DFT results

| Compound | Symmetry | System | Method | Remark | Result | experimental value |
|---|---|---|---|---|---|---|
| Cd5 Ru1 Zn1 | Immm, no. 71 | - | DFT-LDA | doubtful: it includes the strain energy of another functional's geometry | ΔH_mix relative to RuZn6 (Fm-3m) and RuCd6 (Fm-3m) 42.01 meV/atom | - |
| Cu13 Pt2 (010) | P-1, no. 2 | 10.7-Å-thick slab | DFT (PBEsol) | - | γ_surf 2.12 J/m2 | - |
| Ca6SeTe5 | C2/m | - | revPBE0 | - | calculated E_g 3.10 eV | - |
| D019 TiCo3 (0001) | P63/mmc, no. 194 | 8.2-Å-thick slab | DFT (PBEsol) | - | spin polarization ratio near the Fermi energy -52.70 %; maximum site-projected spin moment 1.368 μ_B | - |
| WIr2Rh | Amm2 | neutral W-on-Rh antisite, 32-atom cell, from the pure elements | r²SCAN+D3(BJ)-ATM | - | defect formation enthalpy ΔH_f 0.34 eV | - |
| Ni2 Pd4 Sn1 Sr2 | C2, no. 5 | - | PET-OMat-S (machine-learned potential) | - | volume 19.6 Å³/atom | - |
| GaAlBi2 | I-42d | (110) surface, 4.5 Å film | DFT (PBEsol) | - | E_vac − E_CBM 3.73 eV | - |
| Ga1 Hf2 N1 | P63/mmc, no. 194 | - | DFT (PBEsol) | without LO-TO splitting | highest optical phonon frequency at Γ 549 1/cm | - |
| Br4 Cd1 Ge1 | C2/m, no. 12 | - | hybrid DFT (HSE06) | doubtful: it includes the strain energy of another functional's geometry | formation enthalpy -0.82 eV per atom | - |
| Ba1 Li3 O12 Ta4 | Im-3, no. 204 | neutral missing O atom (VO), supercell of 40 atoms | DFT (r2SCAN) | - | mean outward relaxation of the nearest neighbours around the defect 0.070 Å; maximum host-atom displacement 0.178 Å | - |
| Be1 Cd1 S4 Zn2 | Cm, no. 8 | neutral missing Be atom (VBe) (site 2 of 2), 32-atom supercell, elemental reference states | DFT (PBEsol) | - | defect formation enthalpy ΔH_f 3.94 eV | - |
| Al5 Pd2 Zr1 | - | thin (100)-oriented layer, roughly 10 angstroms thick, using the ordered phase's crystallographic axes, outermost aluminum atoms replaced by cadmium | DFT (PBEsol) | - | DOS near E_F (about ±0.2 eV) 0.526 states/eV per atom | - |
| ordered Mg0.5Cd0.5S0.5Se0.5 | Cm, no. 8 | Na on the Mg site (NaMg) (next to 1 S and 3 Se), 1 in every 8 substituted | PET-OMat-S (machine-learned potential) | - | energy of substitution 1.49 eV | - |
| I1 O6 Pt1 Rb1 (11-20) | P312, no. 149 | 10.4-Å-thick slab | hybrid DFT (HSE06) | - | calculated E_g 2.27 eV | - |
| NbTi2C3 | P-3m1 | (11-20) surface, 9.2 Å film | HSEsol | - | DOS near E_F (about ±0.2 eV) 0.259 states/eV per atom | - |
| MoO3-II | P21/m | - | HISS | - | calculated width of the largest electronic gap close to E_F 3.909 eV; calculated HOMO-LUMO gap 3.909 eV | MoO3 (Pnma): band gap 2.8 eV (powder, diffuse reflectance) |
| Ni8 Ru1 | I4/mmm, no. 139 | neutral missing Ni atom (VNi) (next to 10 Ni and 2 Ru), supercell of 27 atoms | PBEsol+DMFT | - | highest long-lived on-site d-electron moment in the paramagnetic (PM) phase 0.563 μ_B; maximum instantaneous local moment of a d shell 1.629 μ_B | - |
| Al1 Cs1 Te3 | P21/c, no. 14 | neutral antisite Te on the Al sublattice (TeAl), 40-atom supercell, elemental reference states | PET-OMat-S (machine-learned potential) | - | defect formation enthalpy ΔH_f 2.19 eV | - |
| Mg1 Ti2 Zr3 | P4/mmm, no. 123 | neutral missing Mg atom (VMg), 24-atom supercell, elemental reference states | PET-OMAD-S (machine-learned potential) | - | defect formation enthalpy ΔH_f 1.47 eV | - |
| Br1 Cl6 Cs1 Cu1 K1 | I-4m2, no. 119 | - | TM | - | volume 28.4 Å³/atom | - |
| Bi2 Pd4 Sr1 | - | thin (001)-oriented layer, roughly 11 angstroms thick, using the ordered phase's crystallographic axes, outermost bismuth atoms replaced by arsenic | HSE03 | - | calculated E_g 0.00 eV | - |
| ZrS2 (zirconium(IV) sulfide) | R-3m, no. 166 | 2D sheet, thickness 1 layer | HSE06+D3 | - | cleaving energy 0.23 J/m2 | - |
| Co3Pt2Cu3 | Pmmm | neutral Pt vacancy (next to 4 Co and 8 Cu), 32-atom cell, from the pure elements | DFT (r2SCAN) | doubtful: it includes the strain energy of another functional's geometry | defect formation enthalpy ΔH_f 1.97 eV | - |
| F6 Hg2 Nb1 | P-31m, no. 162 | neutral antisite Nb on the Hg sublattice (NbHg), supercell of 27 atoms | DFT (r2SCAN) | - | DOS near E_F (about ±0.4 eV) 0.221 states/eV per atom | - |